According to DFT (r2SCAN), CoNiB (#69) has a cell volume per atom of 8.6 Å³ per atom.

According to DFT (r2SCAN), SrCuAg (I-4m2) has a cell volume per atom of 24.7 Å³ per atom.

According to r2SCAN+rVV10, SrCuTaS₄ (#11) has a cell volume per atom of 24.4 Å³ per atom.

At the DFT (r2SCAN) level, NiAuSe₂ (#194) shows a cell volume per atom of 20.4 Å³ per atom.

According to DFT (r2SCAN), Nb8Rh (I4/mmm) has a cell volume per atom of 17.4 Å³ per atom.

At the DFT (r2SCAN) level, Tl₂GaF₅ (#63) shows a cell volume per atom of 18.9 Å³ per atom.

According to DFT (r2SCAN), Sr₂Au₃ZnGe₄ (#115) has a cell volume per atom of 21.2 Å³ per atom.

At the DFT (r2SCAN) level, LaZnIn₃ (#107) shows a cell volume per atom of 24.9 Å³ per atom.

According to DFT (r2SCAN), Rb₂ThF₇ (#15) has a cell volume per atom of 16.8 Å³ per atom.

At the DFT (r2SCAN) level, Ti₅Pd₆Sn (#71) shows a cell volume per atom of 15.8 Å³ per atom.

At the r2SCAN+rVV10 level, BiHgTeI (P3m1) shows a cell volume per atom of 40.7 Å³ per atom.

According to DFT (r2SCAN), ScTiSbO₆ (#163) has a cell volume per atom of 11.4 Å³ per atom.

At the DFT (r2SCAN) level, Rb₂Na₂BaF₇ (#12) shows a cell volume per atom of 17.1 Å³ per atom.

According to DFT (r2SCAN), IrBiAs (#14) has a cell volume per atom of 21.2 Å³ per atom.

According to DFT (r2SCAN), Mn₃Pd₄Al (#139) has a cell volume per atom of 14.7 Å³ per atom.

According to DFT (r2SCAN), LiAg₂VS₄ (#121) has a cell volume per atom of 21.7 Å³ per atom.

Experimentally, Co2FeIn (Fm-3m) has a volume of 11.67 Å³/atom (diffraction). According to DFT (r2SCAN), Heusler Co2FeIn (Fm-3m) has a cell volume per atom of 13.1 Å³ per atom.

At the r2SCAN+rVV10 level, C₁₆H₈F₆ (#15) shows a cell volume per atom of 10.2 Å³ per atom.

According to r2SCAN+U+rVV10, Mn₅SnCl₁₂ (#12) has a cell volume per atom of 23.9 Å³ per atom.

According to r2SCAN+U, In₂GaNpCl₆ (#146) has a cell volume per atom of 32.7 Å³ per atom.

According to DFT (r2SCAN), La₂Pd₃CuAs₄ (#115) has a cell volume per atom of 19.5 Å³ per atom.

At the r2SCAN+rVV10 level, Ca₃LaSe₄ (#65) shows a cell volume per atom of 26.3 Å³ per atom.

At the DFT (r2SCAN) level, CsRb2PtO4 (Immm) shows a cell volume per atom of 21.5 Å³ per atom.

According to r2SCAN+rVV10, Rb2Ag2SnTe4 (Fmm2) has a cell volume per atom of 33.2 Å³ per atom.